1. covellite CuS, silver substitutional on copper (3-fold site), doped with 4.17% silver: PBEsol unit-cell edge length a 3.765 Å, unit cell dimension c 16.15 Å, average of the 3 shortest interatomic distances from the doping site 2.319 Å, per-atom volume change ΔV/V0 1.010 %
2. Sn₃Ge₃N₈ (P6̄), oxygen substitutional on nitrogen (next to 1 Ge and 2 Sn), substitution level 1/16: r2SCAN unit-cell edge length a 8.494 Å, unit cell dimension c 3.249 Å, average of the 3 shortest interatomic distances from the doping site 2.012 Å, per-atom volume change ΔV/V0 1.327 %
3. TiSSe, antimony substitutional on sulfur in a sheet, substitution level 1/12: PBEsol unit-cell edge length a 3.407 Å, z_max − z_min of the atomic positions 3.501 Å, average of the 3 shortest interatomic distances from the doping site 2.819 Å, change in the in-plane area per atom -0.371 %
4. LaIrGe₃ (I4mm): r2SCAN unit-cell edge length a 4.447 Å, unit cell dimension c 10.10 Å; vs experiment: a = 4.434 Å (single crystal, 300 K, single-crystal X-ray diffraction)
5. La₂CuAl₇ (P4mm), barium substitutional on lanthanum (next to 16 Al), doped with 25% barium: r2SCAN unit-cell edge length a 4.339 Å, unit cell dimension c 11.06 Å, average of the 16 shortest interatomic distances from the doping site 3.481 Å, per-atom volume change ΔV/V0 2.284 %
6. CdCl₂ (C2/m), aluminum substitutional on cadmium, substitution level 1/12: PBE+D3(BJ) unit-cell edge length a 6.679 Å, b-axis lattice constant 3.865 Å, unit cell dimension c 6.233 Å, average of the 6 shortest interatomic distances from the doping site 2.357 Å, per-atom volume change ΔV/V0 0.069 %
7. LiAlF₄ (P4̄3m): PBEsol unit-cell edge length a 4.146 Å, ρ 2.561 g/cc, mean nearest-neighbour distance 1.731 Å, shortest nearest-neighbor distance 1.699 Å
8. In₂SeS (R3m): r²SCAN+D3(BJ) unit-cell edge length a 3.948 Å, unit cell dimension c 49.65 Å, ρ 5.064 g/cc, mean nearest-neighbour distance 2.583 Å, average interlayer spacing 8.274 Å